| Compound | Symmetry | Functional | V/N [Å^3/atom] | observed |
|---|---|---|---|---|
| RbTaO3 | Amm2 | DFT (r2SCAN) | 13.3 | RbTaO3 (C2/m): volume 16.53 Å³/atom (diffraction) |
| WZrS3Se | P3m1 | rev-vdW-DF2 | 20.8 | - |